First-principles data

VNi5Co4 intermetallic [No. 123]
functional: DFT-PBEsol
ρ_calc: 8.950 g/cm3
average distance from each atom to its closest neighbor: 2.416 Å
unit-cell parameter a: 2.943 Å
lattice parameter c: 12.43 Å
first-shell ⟨d⟩ at the Ni site: 2.509 Å

lithium bismuthide [No. 194]
functional: DFT-PBE
ρ_calc: 4.515 g/cm3
average distance from each atom to its closest neighbor: 2.764 Å
unit-cell parameter a: 4.789 Å
lattice parameter c: 8.510 Å
mean distance d_avg of the 11 nearest atoms from the Bi site: 2.962 Å
measured: Li3Bi (Fm-3m): density = 5.03 g/cm³ (X-ray density)

hafnium niobium carbide (Hf5Nb3C8) [No. 99]
functional: DFT-PBEsol
ρ_calc: 11.17 g/cm3
average distance from each atom to its closest neighbor: 2.244 Å
unit-cell parameter a: 3.219 Å
lattice parameter c: 18.17 Å

ordered Si0.5Sn0.5 [No. 194]
functional: DFT-PBEsol
ρ_calc: 5.575 g/cm3
average distance from each atom to its closest neighbor: 2.809 Å
unit-cell parameter a: 3.770 Å
lattice parameter c: 7.105 Å
min. NN distance for Sn: 2.809 Å

Mn2PbSb [No. 187]
functional: DFT-PBE
ρ_calc: 8.530 g/cm3
average distance from each atom to its closest neighbor: 2.780 Å
unit-cell parameter a: 4.137 Å
lattice parameter c: 5.762 Å
mean distance d_avg of the 6 nearest atoms from the Pb site: 2.808 Å

BiGeS4Sb [No. 119]
functional: DFT-PBE
ρ_calc: 5.175 g/cm3
average distance from each atom to its closest neighbor: 2.716 Å
unit-cell parameter a: 5.561 Å
lattice parameter c: 11.03 Å
first-shell ⟨d⟩ at the S site: 2.770 Å

spinel magnesium orthogermanate, biaxial ε_∥ = -1%, (110) plane
functional: DFT-PBEsol
ρ_calc: 4.425 g/cm3
average distance from each atom to its closest neighbor: 1.859 Å
smallest first-neighbour distance of oxygen: 1.782 Å
maximum distance from O to its first-shell neighbors: 1.786 Å
(110) out-of-plane strain: 0.658 %
measured: unstrained Mg2GeO4 (spinel, Fd-3m): density = 4.389 g/cm³ (single crystal, 298 K)

SSe2TeTi2 [No. 8]
functional: PBE+D3(BJ)
ρ_calc: 5.381 g/cm3
average distance from each atom to its closest neighbor: 2.508 Å
unit-cell parameter a: 13.46 Å
unit-cell edge length b: 3.465 Å
lattice parameter c: 6.082 Å
β (conventional cell): 115.9 °

barium tin oxide (BaSn3O4) [No. 8]
functional: rev-vdW-DF2
ρ_calc: 6.258 g/cm3
average distance from each atom to its closest neighbor: 2.186 Å
unit-cell parameter a: 5.257 Å
unit-cell edge length b: 4.852 Å
lattice parameter c: 11.60 Å
β (conventional cell): 90.96 °

ScIr6AsP3 [P-6]
functional: DFT-PBE
ρ_calc: 13.53 g/cm3
average distance from each atom to its closest neighbor: 2.336 Å
unit-cell parameter a: 7.091 Å
lattice parameter c: 3.851 Å
first-shell ⟨d⟩ at the Ir site: 2.694 Å

barium tin sulfide (BaSn2S3) [No. 63]
functional: DFT-PBEsol
ρ_calc: 4.477 g/cm3
average distance from each atom to its closest neighbor: 2.781 Å
unit-cell parameter a: 10.47 Å
unit-cell edge length b: 11.10 Å
lattice parameter c: 6.010 Å
mean distance d_avg of the 4 nearest atoms from the Sn site: 2.813 Å
measured: BaSn2S3 (β, orthorhombic): density = 4.819 g/cm³ (powder, experimental, below X-ray density)

ordered Sn0.5Si0.5O2 [No. 113]
functional: DFT-PBE
ρ_calc: 5.722 g/cm3
average distance from each atom to its closest neighbor: 1.847 Å
unit-cell parameter a: 4.525 Å
lattice parameter c: 5.975 Å
mean distance d_avg of the 6 nearest atoms from the Sn site: 2.061 Å

BaGe2O6Pb [No. 123]
functional: DFT-PBEsol
ρ_calc: 8.323 g/cm3
average distance from each atom to its closest neighbor: 2.100 Å
unit-cell parameter a: 5.488 Å
lattice parameter c: 3.880 Å
mean distance d_avg of the 12 nearest atoms from the Ba site: 2.754 Å

indium aluminum arsenide (In2AlAs3) [No. 44]
functional: DFT-PBEsol
ρ_calc: 5.082 g/cm3
average distance from each atom to its closest neighbor: 2.514 Å
unit-cell parameter a: 4.205 Å
unit-cell edge length b: 12.60 Å
lattice parameter c: 5.938 Å
mean distance d_avg of the 4 nearest atoms from the As site: 2.575 Å

ordered TiSi0.5Ge1.5 [No. 7]
functional: DFT-r2SCAN
ρ_calc: 6.156 g/cm3
average distance from each atom to its closest neighbor: 2.580 Å
unit-cell parameter a: 6.089 Å
unit-cell edge length b: 4.976 Å
lattice parameter c: 6.085 Å
β (conventional cell): 91.15 °

ordered GaP0.2Sb0.8 [No. 82]
functional: DFT-PBEsol
ρ_calc: 5.411 g/cm3
average distance from each atom to its closest neighbor: 2.505 Å
unit-cell parameter a: 9.435 Å
lattice parameter c: 5.975 Å
mean distance d_avg of the 4 nearest atoms from the P site: 2.381 Å

TiZrSe2Te2 [Pm]
functional: PBE+D3(BJ)
ρ_calc: 6.186 g/cm3
average distance from each atom to its closest neighbor: 2.651 Å
unit-cell parameter a: 6.270 Å
unit-cell edge length b: 3.682 Å
lattice parameter c: 6.420 Å
β (conventional cell): 90.26 °

CaISb [No. 69]
functional: DFT-PBE
ρ_calc: 4.687 g/cm3
average distance from each atom to its closest neighbor: 3.038 Å
unit-cell parameter a: 7.486 Å
unit-cell edge length b: 9.429 Å
lattice parameter c: 11.60 Å
mean distance d_avg of the 4 nearest atoms from the I site: 3.171 Å

Pb2TiNbO6 [P4/mmm]
functional: DFT (LDA)
ρ_calc: 8.819 g/cm3
average distance from each atom to its closest neighbor: 2.111 Å
unit-cell parameter a: 3.943 Å
lattice parameter c: 7.885 Å
mean distance d_avg of the 6 nearest atoms from the Nb site: 1.976 Å

zircon-type ScPO4 [I41/amd]
functional: DFT-PBEsol
ρ_calc: 3.703 g/cm3
average distance from each atom to its closest neighbor: 1.646 Å
unit-cell parameter a: 6.585 Å
lattice parameter c: 5.787 Å
mean distance d_avg of the 8 nearest atoms from the Sc site: 2.201 Å
measured: density = 3.7 g/cm³ (tetragonal), a = 6.573, c = 5.792 Å (powder X-ray diffraction)

BiSbSe3 [Cm]
functional: PBE+D3(BJ)
ρ_calc: 6.916 g/cm3
average distance from each atom to its closest neighbor: 2.841 Å
unit-cell parameter a: 7.084 Å
unit-cell edge length b: 12.26 Å
lattice parameter c: 9.705 Å
β (conventional cell): 104.1 °

hafnium vanadium chloride (HfVCl8) [No. 3]
functional: PBE+D3(BJ)
ρ_calc: 3.330 g/cm3
average distance from each atom to its closest neighbor: 2.307 Å
unit-cell parameter a: 6.046 Å
unit-cell edge length b: 7.193 Å
lattice parameter c: 6.197 Å
β (conventional cell): 108.3 °

hafnium titanium molybdenum oxide (Hf2TiMoO8) [No. 8]
functional: DFT-PBEsol
ρ_calc: 6.514 g/cm3
average distance from each atom to its closest neighbor: 1.926 Å
unit-cell parameter a: 12.75 Å
unit-cell edge length b: 3.885 Å
lattice parameter c: 6.790 Å
β (conventional cell): 107.7 °

magnesium oxide [No. 225], biaxial ε_∥ = +2%, (001) plane
functional: DFT-PBEsol
ρ_calc: 3.489 g/cm3
average distance from each atom to its closest neighbor: 2.080 Å
smallest first-neighbour distance of oxygen: 2.080 Å
maximum distance from O to its first-shell neighbors: 2.147 Å
(001) out-of-plane strain: -1.160 %
measured: unstrained MgO (magnesia, Fm-3m): density = 3.58 g/cm³

WO3 [Pm-3m], +1% biaxial strain in the (001) plane
functional: DFT-PBEsol
ρ_calc: 6.843 g/cm3
average distance from each atom to its closest neighbor: 1.912 Å
smallest first-neighbour distance of oxygen: 1.901 Å
maximum distance from O to its first-shell neighbors: 1.923 Å
(001) out-of-plane strain: -0.138 %
measured: unstrained WO3 (P21/c): density = 7.16 g/cm³

zinc silver germanide (ZnAg2Ge) [No. 225]
functional: DFT-PBE
ρ_calc: 8.329 g/cm3
average distance from each atom to its closest neighbor: 2.840 Å
unit-cell parameter a: 6.558 Å
mean distance d_avg of the 8 nearest atoms from the Zn site: 2.840 Å

C3SiSn4 [No. 156]
functional: DFT-PBEsol
ρ_calc: 6.482 g/cm3
average distance from each atom to its closest neighbor: 2.220 Å
unit-cell parameter a: 3.084 Å
lattice parameter c: 16.76 Å
first-shell ⟨d⟩ at the Sn site: 2.490 Å

CuNiAl3 intermetallic [No. 156]
functional: DFT-PBE
ρ_calc: 4.690 g/cm3
average distance from each atom to its closest neighbor: 2.446 Å
unit-cell parameter a: 4.104 Å
lattice parameter c: 4.932 Å
mean distance d_avg of the 11 nearest atoms from the Cu site: 2.603 Å

LiAu2N [P4/mmm]
functional: DFT-PBEsol
ρ_calc: 9.993 g/cm3
average distance from each atom to its closest neighbor: 2.037 Å
unit-cell parameter a: 4.154 Å
lattice parameter c: 3.994 Å
mean distance d_avg of the 2 nearest atoms from the Li site: 1.997 Å

ScGaAlN3 [I4mm]
functional: DFT-PBEsol
ρ_calc: 5.222 g/cm3
average distance from each atom to its closest neighbor: 2.030 Å
unit-cell parameter a: 3.044 Å
lattice parameter c: 12.61 Å
mean distance d_avg of the 6 nearest atoms from the Ga site: 2.138 Å

cesium silver antimony bromide [No. 123], P4/mmm configuration, 33% heteroatomic pairs
functional: DFT-PBEsol
ρ_calc: 4.688 g/cm3
average distance from each atom to its closest neighbor: 2.940 Å

LaHfNO2 [I212121]
functional: DFT-r2SCAN
ρ_calc: 8.747 g/cm3
average distance from each atom to its closest neighbor: 2.169 Å
unit-cell parameter a: 5.844 Å
unit-cell edge length b: 5.848 Å
lattice parameter c: 8.074 Å
mean distance d_avg of the 6 nearest atoms from the Hf site: 2.115 Å